Task: estimate the revTPSS result for a slab cut parallel to the (11-20) plane of InGaSb2 (with a thickness of about 9 Å).
Answer: CBM depth below vacuum 3.82 eV

Task: estimate the DFT (LDA) result for orthorhombic Ti4NbN5 in Immm (remark: doubtful: it includes the strain energy of another functional's geometry).
Answer: enthalpy of formation -2.26 eV/atom

Task: estimate the DFT (LDA) result for Ag substituting for Zn in zinc blende ZnS in F-43m (6.25% Ag).
Answer: cell length a 5.298 angstrom, average distance from the impurity site to the 4 nearest atoms 2.411 angstrom and relative change in volume per atom 0.778 %

Q: What does DFT-PBEsol give for orthorhombic BaSrHfZrO6 in Pmmm?
A: The average ε∞ is 4.690.

Q: What does PBE+D3(BJ) give for Hf2ZrTiTe8 in P2/m?
A: The enthalpy of formation is -0.80 eV/atom.

Task: estimate the DFT-PBE result for the (101) surface of PdNi2 in I4/mmm (7.7 Å film).
Answer: work function 4.69 eV

Task: estimate the HSE06@PBE result for a two-dimensional crystal of trigonal MoSSe in P3m1 (thickness of 3 layers) (remark: doubtful).
Answer: VBM depth below vacuum 4.82 eV

Measurements on Cs4Au7Sn2 (R-3m) find a = 6.844, c = 29.233 Å (structure determination).
Q: What does DFT-PBEsol give for Cs4Au7Sn2 in R-3m?
A: The cell length a is 6.852 angstrom and the lattice constant c is 29.32 angstrom.